Computed values

We ran r2SCAN on Rb3ScAl2Sb3H3 (space group R3) and found that its atomic volume is 28 Å^3/atom.
When Cl3FNbRb2 (space group #71) is calculated with HSE06, the near-Fermi-level density of states (DOS, window half-width ≈ 0.2 eV) is 0.237 states/eV per atom.
We ran RS-DDH on cubic ClCsO4 and found that its calculated E_g is 10.0 eV.
When HfMg2O8SnZn2 (space group #12) is calculated with HSE06, the atomic volume is 12 Å^3/atom.
We ran HSE06 on AlCs2F6Li (space group #164) and found that its calculated direct gap E_g,dir is 9.395 eV.
When As5Ga7PSb (space group #160) is calculated with PBEsol, the lowest zone-center optical phonon frequency (negative if imaginary) is 31.62 cm^-1, the κ_l,avg (300 K) is 19.61 W m⁻¹ K⁻¹, the in-plane (⊥ c) lattice thermal conductivity at room temperature is 22.14 W m⁻¹ K⁻¹, the κ_L,c(300 K) is 14.55 W m⁻¹ K⁻¹ and the Tr(κ_L)/3 at room temperature with zero isotopic mass variance is 19.96 W m⁻¹ K⁻¹.
When MgS (space group #136) is calculated with PBEsol, the atomic volume is 24 Å^3/atom. In experiments on MgS (Fm-3m), the volume is 17.61 Å³/atom (diffraction).
We ran HSE06 on Cu2MgO4 (space group #88) and found that its calculated E_g is 2.1 eV.
We ran LDA on GeMo2 (space group #129) and found that its atomic volume is 15 Å^3/atom.
When Hf2RuSi2 (space group Immm) is calculated with r2SCAN+rVV10, the near-Fermi-level density of states (DOS, window half-width ≈ 0.2 eV) is 0.447 states/eV per atom.
When Na2NiO2 (space group #166) is calculated with vdW-DF-cx, the near-Fermi-level density of states (DOS, window half-width ≈ 0.2 eV) is 0.490 states/eV per atom, the spin polarisation in the vicinity of the Fermi level is 76.90 % and the highest spin moment of any atom is 1.064 μ_B.
When GaHf2N (space group #194) is calculated with HSE06, the lowest zone-center optical phonon frequency (negative if imaginary) is 59.56 cm^-1.